Task: estimate the DFT-PBEsol result for SrCaNb2O6 (space group I-42m).
Answer: density 5.417 g cm⁻³, average nearest-neighbour interatomic distance 2.123 angstrom, unit-cell parameter a 5.580 angstrom, c 8.062 angstrom and average of the 6 shortest interatomic distances from the Nb site 2.015 angstrom

Q: What does PET-OMat-S (machine-learned potential) give for Sr3MgPtO6 (space group R-3c) (-0.8% uniaxial strain along [1-100])?
A: The elastic strain energy is 0.412 meV/atom and the applied uniaxial stress (σ > 0 for tension) is -1.193 GPa.

Task: estimate the DFT-r2SCAN result for a nanosheet of SnBrI (remark: without LO-TO splitting).
Answer: highest Γ-point phonon frequency 157 cm^-1

Q: What does MACE-MPA-0 (machine-learned potential) give for Mg6CoNi2 (space group P2) (+1% biaxial strain in the (001) plane)?
A: The elastic strain energy is 1.202 meV/atom and the mean biaxial stress (tension positive) is 1.099 GPa.

Task: estimate the PET-OMat-S (machine-learned potential) result for WN (space group P63/mmc).
Answer: arithmetic mean of the Voigt and Reuss shear moduli 129.1 GPa, Hill Young's modulus EH 348.2 GPa, ΔE relative to the WZ phase 187.5 meV/atom, ν (Hill average) 0.348, polycrystalline P-wave velocity 5.888 km/s and polycrystalline transverse sound velocity 2.841 km/s
When WN (phase not stated) is measured, the Young's modulus is 390 GPa (single crystal).

Task: estimate the SevenNet-0 (machine-learned potential) result for WC-type NbN (biaxially strained by +2.25% in the (0001) plane).
Answer: volume 11.5 Å³/atom
Measurements on unstrained NbN (P-6m2) find a volume of 10.44 Å³/atom (diffraction).

Task: estimate the DFT-HSE06 result for trigonal GeSi11 (space group P3m1).
Answer: computed bandgap energy 1.12 eV

Task: estimate the DFT-PBEsol result for hexagonal Pt6TiSi2 (space group P-6) (under 9 GPa pressure).
Answer: unit-cell parameter a 6.655 angstrom, c 3.331 angstrom, density 16.56 g cm⁻³ and average nearest-neighbour interatomic distance 2.483 angstrom

Task: estimate the DFT-PBE result for orthorhombic Ba2SrTi3O9 (space group Cmmm) (uniaxial strain ∥ [010]: -1.2%).
Answer: conduction-band effective mass 0.60 m_0

Task: estimate the PBE+D3(BJ) result for hexagonal AlBNAs (space group P-6m2).
Answer: volume 16.3 Å³/atom

Q: What does PET-MAD-S 1.6 (machine-learned potential) give for trigonal WMoCSi (space group P3m1) (biaxially strained by -1% in the (0001) plane)?
A: The volume is 12.4 Å³/atom.

Q: What does DFT-PBE give for tetragonal BaSiO2S (space group P4/mmm) (under 10 GPa pressure)?
A: The volume is 13.6 Å³/atom.